trirutile MgBi2O6: calculated and measured properties

### Lattice constant a
| source | value | notes |
|---|---|---|
| GGA-PBEsol | 4.852 Å | calculated |
| r²SCAN | 4.843 Å | calculated |
| HSE06 | 4.831 Å | calculated |
| lab | 4.826 Å | powder |

### Band gap
| source | value | notes |
|---|---|---|
| LAK | 0.36 eV | calculated |
| GW (G0W0 from r2SCAN) | 1.05 eV | calculated |
| r²SCAN | 0.10 eV | calculated |
| HISS+SOC | 2.12 eV | calculated |
| rMS-RPBEl | 0.00 eV | calculated |
| MVS | 0.79 eV | calculated |
| N12 | 0.00 eV | calculated |
| LDA | 0.00 eV | calculated |
| GGA-PBEsol | 0.00 eV | calculated |
| r2SCAN+D3(BJ) | 0.16 eV | calculated |
| HSE03 | 0.82 eV | calculated |
| GGA-PBE | 0.00 eV | calculated |
| HSE06 | 1.04 eV | calculated |
| r2SCAN+SOC | 0.15 eV | calculated |
| lab | 1.8 eV | powder, optical band gap |
| lab | 1.66 eV | trirutile, powder, UV-Vis diffuse reflectance |
| lab | 1.61 eV | optical gap, diffuse reflectance |

### Lattice constant c
| source | value | notes |
|---|---|---|
| HSE06 | 9.681 Å | calculated |
| GGA-PBEsol | 9.816 Å | calculated |
| r²SCAN | 9.761 Å | calculated |
| lab | 9.719 Å | trirutile, X-ray diffraction |